{"compound": "Pd3Pb", "space_group": "Pm-3m", "experiment": "formation enthalpy -118 kJ/mol (give or take 0.032, by direct synthesis calorimetry)", "method": "MS2", "formation energy [eV/atom]": -0.31}
{"compound": "SmCrO3", "space_group": "Pnma", "method": "RPBE", "formation energy [eV/atom]": -2.58}